Compound  Space group  System  experiment  Method  Calculated band gap [eV]
GaAl2P3  I-4m2  (100) surface, 7.7 Å film  -  HSE06@PBE  2.1
SrHfO3  Pnma  (100) surface, 11.6 Å film  SrHfO3 (Pnma): band gap 6.1 eV (film, spectroscopic ellipsometry)  r²SCANh  5.0
intermetallic MnCo  No. 221  (110) facet, film 6.0 angstroms in thickness  -  DFT-r2SCAN  0.0
Cd2SSe  P3m1  (11-20) surface, 10.5 Å film  -  DFT-PBEsol  1.5
NbSn2S4Se2  No. 8  nanosheet, 1L  -  DFT-r2SCAN  0.0
SnS2  I-42d  (110) surface, 8.7 Å film  bulk SnS2 (P-3m1): band gap 2.28 eV (single crystal, 300 K, indirect, XPS and IPES)  HSE06@PBE  2.6
CdHgBeTe3  P3m1  (11-20) surface, 8.9 Å film  -  DFT (LDA)  1.2
tantalum telluride (TaTe4)  No. 124  -  band gap 0 eV (metallic, no gap)  LDA (VWN)  0.0
β-Ga2O3  -  (100) facet, film 17.9 angstroms in thickness  bulk Ga2O3 (β, C2/m): optical gap 4.7 eV (single crystal, (100) face, UV transmission)  DFT-PBE  2.2
In2AlAs3  I-4m2  (100) surface, 6.4 Å film  -  DFT-PBE  0.4
rutile SnO2  P42/mnm  (001) surface, 8.0 Å film  bulk SnO2 (P42/mnm): band gap 3.6 eV (0 K)  DFT-PBE  0.6
GaBAs2  R3m  (11-20) surface, 7.4 Å film  -  HSE03  1.1